Simulation summary

| Compound | Space group | Case | Theory | Remark | Volume [Å³/atom] | measured |
|---|---|---|---|---|---|---|
| Rh<sub>3</sub>Pd<sub>2</sub>PtO<sub>6</sub> | C2/m, no. 12 | - | MACE-MPA-0 (machine-learned potential) | - | 12.6 | - |
| AlGa2P2Sb | Cm | - | PET-OMAD-S (machine-learned potential) | - | 22.6 | - |
| TaNb<sub>3</sub>AsBi<sub>3</sub> | Pmm2, no. 25 | - | r2SCAN | - | 21.7 | - |
| ZnMg3 | P-6m2 | - | PET-OMAD-S (machine-learned potential) | - | 20.1 | - |
| KVCl3 | P63/mmc | - | HSE06 | not the ground state | 26.4 | - |
| RuW<sub>2</sub>AlN<sub>4</sub> | P3m1, no. 156 | - | r2SCAN+SOC | - | 11.4 | - |
| CuGaW<sub>2</sub>O<sub>6</sub> | R3, no. 146 | (0001) in-plane biaxial strain of +1.6% | HSE06 | - | 10.7 | - |
| Mg<sub>2</sub>CdHgSe<sub>4</sub> | Pm, no. 6 | - | PBEsol | - | 28.1 | - |
| V<sub>3</sub>TiC<sub>2</sub>Ge<sub>2</sub> | P3m1, no. 156 | - | HSE03 | - | 11.9 | - |
| In<sub>3</sub>NAs<sub>2</sub> | P3m1, no. 156 | (10-10) in-plane biaxial strain of +1% | PET-MAD-S 1.6 (machine-learned potential) | - | 24.0 | - |
| Zr<sub>2</sub>CO | R-3m, no. 166 | under an applied pressure of 6 GPa | PBEsol | - | 12.0 | - |
| TiV<sub>2</sub>Mo | Fm-3m, no. 225 | - | LDA | - | 13.8 | - |
| InGaPAs | P222<sub>1</sub>, no. 17 | - | TPSS | - | 24.7 | - |
| In<sub>3</sub>AlPAs<sub>3</sub> | R3m, no. 160 | ε_[1-100] = -1.5%, uniaxial | HSE06 | - | 26.1 | - |
| tricalcium silicate | P-43m, no. 215 | - | HSE06 | - | 13.7 | Ca3SiO5 (Cm): volume = 13.36 Å³/atom (diffraction) |
| LiHgI<sub>3</sub> | C2/m, no. 12 | - | HSE06+D3(BJ) | - | 34.1 | - |
| CaMgAg<sub>4</sub> | F-43m, no. 216 | - | PBEsol | - | 19.9 | - |
| YIn2AlN4 | Pmm2 | - | HSE06 | - | 14.5 | - |
| Cu<sub>2</sub>GeS<sub>2</sub>Se | Imm2, no. 44 | (001) in-plane biaxial strain of +1% | HISS | - | 19.6 | - |
| WSi | P4/nmm, no. 129 | ε_[100] = +2%, uniaxial | HSE06 | - | 14.0 | - |
| molybdenum tetraphosphide | C2/c, no. 15 | - | PBEsol | - | 15.9 | - |
| YSc<sub>3</sub>In<sub>2</sub>N<sub>6</sub> | P2/m, no. 10 | - | SevenNet-0+D3(BJ) (machine-learned potential) | - | 12.2 | - |
| WSSe | P-6m2, no. 187 | - | GFN1-xTB (tight binding) | doubtful: it relaxed to a cell whose proportions differ from the given one's by over 8% | 17.9 | - |
| TaAgPtPd | I-4m2, no. 119 | - | PBEsol | - | 15.5 | - |